Simulation summary

1. Co₃PtCu [R3m]: EV93 density of states within about 0.2 eV of the Fermi level 0.865 states/eV per atom, spin polarisation near the Fermi level -65.17 %, largest spin moment on one atom 1.838 μB
2. PdHF₆ [C2/m]: optB88-vdW (remark: doubtful: the average over energy may be far from the value at the Fermi level itself, and can even change the other way) density of states within about 0.2 eV of the Fermi level 0.758 states/eV per atom
3. Hf₅C₄O [R3̄m], -3% uniaxial strain along [11-20], other dimensions held: HSE12 density of states within about 0.2 eV of the Fermi level 0.219 states/eV per atom
4. BaSrCeFeO6 [F-43m]: WC density of states within about 0.2 eV of the Fermi level 0.482 states/eV per atom, spin polarisation near the Fermi level -100 %, largest spin moment on one atom 1.691 μB
5. NiIr₅ [Cmmm]: r²SCAN density of states within about 0.2 eV of the Fermi level 1.243 states/eV per atom
6. MgAg5 [P-62m]: r²SCAN density of states within about 0.2 eV of the Fermi level 0.271 states/eV per atom
7. V2CSb [P63/mmc], +4.5% biaxial strain in the (0001) plane, other dimensions held: r²SCAN+D3(BJ)-ATM density of states within about 0.2 eV of the Fermi level 0.918 states/eV per atom, energy relative to the unstrained cell 62.14 meV/atom, mean in-plane stress, positive in tension 15.13 GPa
8. Ti₂HfMoC₄ [C2/m], +1.5% biaxial strain in the (001) plane, other dimensions held: r²SCAN+D3(BJ)-ATM+SOC density of states within about 0.2 eV of the Fermi level 0.329 states/eV per atom
9. Au4Cu2Li3 [C2/m]: WC density of states within about 0.2 eV of the Fermi level 0.248 states/eV per atom
10. Ni₅InSn₂ [R3m], at 2 GPa: LAK density of states within about 0.2 eV of the Fermi level 0.577 states/eV per atom
11. Ni7GaAs2 [I4/mmm], -1% biaxial strain in the (001) plane: GGA-PBEsol density of states within about 0.2 eV of the Fermi level 0.430 states/eV per atom, energy relative to the unstrained cell 1.256 meV/atom, mean in-plane stress, positive in tension -1.676 GPa
12. B2 PuSb: TM density of states within about 0.2 eV of the Fermi level 2.770 states/eV per atom, mean Fermi velocity 1.340 10⁵ m/s, spin polarisation near the Fermi level 60.36 %, largest spin moment on one atom 5.312 μB [observed: PuSb (Fm-3m): ordered moment 0.75 μB (single crystal, for Pu, neutron diffraction)]
13. TiBrI₂ [Ama2], +3% uniaxial strain along [010]: PBEsol+SOC (remark: doubtful: the k-mesh, or the interpolation on it, may be too coarse) density of states within about 0.2 eV of the Fermi level 1.185 states/eV per atom, largest spin moment on one atom 0.443 μB
14. Ba2TaSnO6 [P4/mmm]: MS-PBEl density of states within about 0.2 eV of the Fermi level 0.090 states/eV per atom
15. Pd₆CoAl₂ [Fmmm]: GGA-PBEsol density of states within about 0.2 eV of the Fermi level 0.832 states/eV per atom, spin polarisation near the Fermi level -59.32 %, largest spin moment on one atom 1.736 μB
16. Pd₃Ag₂Bi [Cmmm], on the lattice of Pd3Ag2Sn: GGA-PBEsol density of states within about 0.2 eV of the Fermi level 0.411 states/eV per atom
17. Sc₄AgNi₂Zn [R3̄m]: r²SCAN-L density of states within about 0.2 eV of the Fermi level 0.744 states/eV per atom
18. NpCo2Si2 [I4/mmm]: HSE (remark: not the ground state) density of states within about 0.2 eV of the Fermi level 0.317 states/eV per atom, spin polarisation near the Fermi level 35.69 %, largest spin moment on one atom 3.154 μB
19. SmAgO₂ [R3̄m]: GGA-PBEsol density of states within about 0.2 eV of the Fermi level 1.355 states/eV per atom, mean Fermi velocity 0.638 10⁵ m/s, spin polarisation near the Fermi level 100 %, largest spin moment on one atom 5.021 μB
20. NiAs-type VS [P6₃/mmc], at 7.5 GPa: AM05 density of states within about 0.2 eV of the Fermi level 0.658 states/eV per atom, mean Fermi velocity 4.057 10⁵ m/s
21. Ru4Ni5 [I4/mmm], on the lattice of Fe4Ni5: r²SCAN density of states within about 0.2 eV of the Fermi level 1.349 states/eV per atom, shear modulus (Hill average) 153.8 GPa, Young's modulus (Hill average) 404.1 GPa, elastic constant C11 551.4 GPa, elastic constant C12 198.6 GPa, elastic constant C13 306.9 GPa
22. CaAu₄In₂Sn [R3̄m]: optB88-vdW density of states within about 0.2 eV of the Fermi level 0.353 states/eV per atom
23. HfTi₂Cr₂N₅ [R3̄m]: AM05+SOC (remark: not the ground state) density of states within about 0.2 eV of the Fermi level 0.369 states/eV per atom, largest spin moment on one atom 2.353 μB, largest orbital moment on one atom, in size 0.026 μB
24. ReIr₈ [I4/mmm]: DFT-LDA density of states within about 0.2 eV of the Fermi level 0.741 states/eV per atom
25. hcp Al: HSEsol density of states within about 0.2 eV of the Fermi level 0.358 states/eV per atom, mean Fermi velocity 16.85 10⁵ m/s
26. LaY₄Cd₅ [P4/mmm]: GGA-PBEsol density of states within about 0.2 eV of the Fermi level 1.211 states/eV per atom
27. Pd₂CuSn [P4/mmm]: GGA-PBEsol density of states within about 0.2 eV of the Fermi level 0.598 states/eV per atom
28. BaIr₂Cd₅ [Immm]: DFT-LDA density of states within about 0.2 eV of the Fermi level 0.454 states/eV per atom
29. Mn₄Co₅ [I4/mmm]: r²SCAN+rVV10 density of states within about 0.2 eV of the Fermi level 0.448 states/eV per atom, spin polarisation near the Fermi level -18.66 %, largest spin moment on one atom 3.469 μB
30. Mn₂AlB₂ MAB phase, +1.2% biaxial strain in the (001) plane: r²SCAN+rVV10 density of states within about 0.2 eV of the Fermi level 0.322 states/eV per atom, spin polarisation near the Fermi level 55.16 %, largest spin moment on one atom 0.552 μB [observed: unstrained Mn2AlB2 (Cmmm): ordered moment 0.71 μB (for Mn, at 1.6 K, by neutron diffraction)]
31. Al2Ni [I41/amd]: r²SCAN density of states within about 0.2 eV of the Fermi level 0.376 states/eV per atom
32. Pd₃Te₂ [Cmcm]: rSCAN density of states within about 0.2 eV of the Fermi level 0.559 states/eV per atom